Simulation summary

Within r2SCAN+rVV10, CsBa2SnS4Cl in P21/c is found to have a cell volume per atom of 30.7 Å3/atom. Measurements on it find a volume of 30.44 Å³/atom (153 K, diffraction).
Within vdW-DF-cx, barringerite (Fe2P) is found to have a cell volume per atom of 10.7 Å3/atom. Experimentally, it has a volume of 11.42 Å³/atom (85 K, diffraction).